Task: estimate the r²SCAN+D3(BJ)-ATM result for strontium molybdenum sulfide (SrMoS4) [I41/a, no. 88].
Answer: volume per atom 25.8 Å3/atom

Q: What does PET-MAD-S 1.6+D3(BJ) (machine-learned potential) give for cesium rubidium vanadium oxide (CsRb2VO4) [I-42m, no. 121] (external pressure of 2.5 GPa)?
A: The volume per atom is 20.1 Å3/atom.

Q: What does DFT-PBEsol give for hafnium nitride (Hf3N4) [C2/m, no. 12] ((001)-plane biaxial strain: -1.5%)?
A: The volume per atom is 12.7 Å3/atom.
As measured, unstrained Hf3N4 (I-43d) has a volume of 10.75 Å³/atom (diffraction).

Task: estimate the HSE12 result for the Hf-Sc-Ag compound Hf3ScAg4 [I4mm, no. 107].
Answer: volume per atom 19.8 Å3/atom

Task: estimate the PET-OMAD-S+D3(BJ) (machine-learned potential) result for Al4P3As [R3m, no. 160] (external pressure of 6 GPa).
Answer: volume per atom 19.3 Å3/atom

Q: What does DFT-PBEsol give for the Mo-Ru compound Mo3Ru [Immm, no. 71]?
A: The volume per atom is 14.9 Å3/atom.

Task: estimate the DFT-r2SCAN result for the Mg-Pd-Zn compound MgPdZn2 [I4/mmm, no. 139].
Answer: volume per atom 14.8 Å3/atom

Task: estimate the PBEsol+D3 result for C2H3AgClN [P21/m] (at 1.5 GPa).
Answer: volume per atom 11.3 Å3/atom